First-principles data

| compound | space group | case | method | result | lab value |
|---|---|---|---|---|---|
| Ba2InO3Br | P4/nmm | -2% biaxial strain in the (001) plane | DFT (r2SCAN) | calculated smallest direct gap 3.193 eV | - |
| BiNO2F6 | #65 | - | HSE06+D3 | calculated smallest direct gap 5.310 eV | - |
| Rb3TeO3F3 | R3 | - | DFT (r2SCAN) | calculated smallest direct gap 3.507 eV | - |
| Sb4O2S2TeSe | #8 | uniaxial [010] strain of +2% | GW (G0W0@r2SCAN) | calculated smallest direct gap 1.413 eV | - |
| Be2Mg2Se3Te | R3m | +1% uniaxial strain along [1-100] | hybrid DFT (HSE06) | calculated smallest direct gap 1.988 eV | - |
| Na2FrAsS4 | #121 | +1.5% (100) biaxial strain | hybrid DFT (HSE06) | calculated smallest direct gap 3.344 eV | - |
| HfZnN2 | #122 | +1.6% (001) biaxial strain | HSEsol | calculated smallest direct gap 3.842 eV | - |
| BaLuO6I | P312 | +3% biaxial strain in the (0001) plane | DD-r2SCANH+SOC | calculated smallest direct gap 5.645 eV | - |
| baddeleyite-type TaNO | - | +2% biaxial strain in (001), no Poisson relaxation | DFT (PBEsol) | calculated smallest direct gap 2.070 eV | unstrained TaNO (P21/c): smallest direct gap = 2.67 eV (powder, optical) |
| IrPSe | #31 | constrained to the IrPTe lattice | HSEsol | calculated smallest direct gap 2.054 eV | - |
| half-Heusler PdTiGe | - | -0.75% (110) biaxial strain | revPBE0 | calculated smallest direct gap 2.673 eV; energy relative to the unstrained cell 1.442 meV/atom; mean in-plane stress, positive in tension -1.998 GPa | - |
| Bi4As2TeSe3 | Cm | - | hybrid DFT (HSE06) | calculated smallest direct gap 0.474 eV | - |
| strontium peroxide | #71 | at 2.5 gigapascals | DD-r2SCANH | calculated smallest direct gap 6.164 eV | - |
| CuLi3Cl4 | #160 | - | DFT (r2SCAN) | calculated smallest direct gap 2.237 eV | - |
| double perovskite barium indium tantalate | - | - | r2SCAN+rVV10 | calculated smallest direct gap 4.862 eV | - |
| cubic HfCaF6 | - | - | SCAN+rVV10 | calculated smallest direct gap 8.082 eV | - |
| Zn2CdBe2S5 | #160 | +3% (11-20) biaxial strain | DFT (PBEsol) | calculated smallest direct gap 1.667 eV | - |
| Pb2STe | #166 | - | evGW@r2SCAN | calculated smallest direct gap 0.948 eV | - |
| TiPtSi | F-43m | +3% biaxial strain in the (110) plane | hybrid DFT (HSE06) | calculated smallest direct gap 2.174 eV | - |
| Mg2Zn3SSe4 | R3m | +1.6% biaxial strain in the (10-10) plane, other dimensions held | r2SCAN+D3(BJ) | calculated smallest direct gap 2.050 eV | - |
| cubic HfO2 | Fm-3m | - | DFT (r2SCAN) | calculated smallest direct gap 4.303 eV | HfO2 (phase not stated): smallest direct gap = 5.9 eV |
| RbCsSc2Se4 | P-6m2 | - | evGW@r2SCAN | calculated smallest direct gap 4.176 eV | - |
| lanthanum yttrium oxide | #164 | at 2.5 gigapascals | AM05 | calculated smallest direct gap 3.971 eV | - |
| Ga3P2Sb | I-4m2 | at 3 GPa | DD-PBE0 | calculated smallest direct gap 0.985 eV | Ga3P2Sb (alloy, F-43m): band gap = 1.7 eV (film, spectroscopic ellipsometry) |